vdW-DF2 predicts that W5B21 (P6_3/m, no. 176) has a shear modulus (isotropic average) of 223 GPa, a tensile modulus (isotropic) of 519 GPa and an orientation-averaged Poisson's ratio of 0.165.

BLYP predicts that B2 RuAl (Pm-3m) has a shear modulus (isotropic average) of 88.8 GPa, a tensile modulus (isotropic) of 230 GPa, an orientation-averaged Poisson's ratio of 0.292, a second-order elastic constant C11 of 286 GPa, a second-order elastic constant C12 of 133 GPa and a second-order elastic constant C13 of 133 GPa. Experiment gives RuAl (Pm-3m) a shear modulus of 106 GPa (polycrystal, experimental column of Table 8), a Young's modulus of 267 GPa and a Poisson's ratio of 0.28 (polycrystal, experimental column of Table 8).

LAK gives scheelite-type lead tungstate (I4_1/a, no. 88) a shear modulus (isotropic average) of 26.4 GPa, a tensile modulus (isotropic) of 71.1 GPa, an orientation-averaged Poisson's ratio of 0.347, a second-order elastic constant C11 of 114 GPa, a second-order elastic constant C12 of 72.2 GPa and a second-order elastic constant C13 of 57.5 GPa.

r²SCAN0 predicts that cubic perovskite thallium manganese chloride has a shear modulus (isotropic average) of 19.5 GPa, a tensile modulus (isotropic) of 50.2 GPa, an orientation-averaged Poisson's ratio of 0.286, a second-order elastic constant C11 of 69.2 GPa, a second-order elastic constant C12 of 24.1 GPa and a second-order elastic constant C13 of 24.1 GPa.

r²SCAN+rVV10 predicts that zinc-blende GaP (F-43m) has a shear modulus (isotropic average) of 57.8 GPa, a tensile modulus (isotropic) of 143 GPa, an orientation-averaged Poisson's ratio of 0.235, a second-order elastic constant C11 of 144 GPa, a second-order elastic constant C12 of 63.0 GPa and a second-order elastic constant C13 of 63.0 GPa. As measured, it has a shear modulus of 56 GPa (polycrystal, 298 K), a Young's modulus of 142.9 GPa (zincblende, isotropic polycrystal average), a Poisson's ratio of 0.31 (single crystal), a C11 of 141.2 GPa (cubic ZnS structure) and a C12 of 62.53 GPa (single crystal, 300 K).

MS2 predicts that LuNi2B2C (I4/mmm) has a shear modulus (isotropic average) of 85.1 GPa, a tensile modulus (isotropic) of 224 GPa, an orientation-averaged Poisson's ratio of 0.318, a second-order elastic constant C11 of 298 GPa, a second-order elastic constant C12 of 182 GPa and a second-order elastic constant C13 of 132 GPa. Experimentally, LuNi2B2C (I4/mmm) has a C11 of 293.9 GPa (77 K, ultrasonic phase method) and a C12 of 163.4 GPa (77 K, ultrasonic phase method).

HSEsol gives cubic barium stannate a shear modulus (isotropic average) of 108 GPa, a tensile modulus (isotropic) of 269 GPa, an orientation-averaged Poisson's ratio of 0.241, a second-order elastic constant C11 of 319 GPa, a second-order elastic constant C12 of 99.5 GPa and a second-order elastic constant C13 of 99.5 GPa. Measurements on BaSnO3 (Pm-3m) find a shear modulus of 99.9 GPa (ceramic, 298 K, 95% dense), a Young's modulus of 244 GPa (cubic, ceramic, 298 K, about 95% dense) and a Poisson's ratio of 0.221 (polycrystal, 95% dense, ultrasonic pulse-echo).

r²SCAN+rVV10 predicts that zinc-blende indium antimonide has a shear modulus (isotropic average) of 22.5 GPa, a tensile modulus (isotropic) of 57.9 GPa, an orientation-averaged Poisson's ratio of 0.289, a second-order elastic constant C11 of 65.4 GPa, a second-order elastic constant C12 of 35.9 GPa and a second-order elastic constant C13 of 35.9 GPa. Experimentally, it has a shear modulus of 23 GPa (isotropic average), a Young's modulus of 61.9 GPa (zincblende, isotropic polycrystal average), a Poisson's ratio of 0.27 (sphalerite), a C11 of 67.2 GPa (ZnS type, single crystal, adiabatic) and a C12 of 36.7 GPa (ZnS type, single crystal, adiabatic).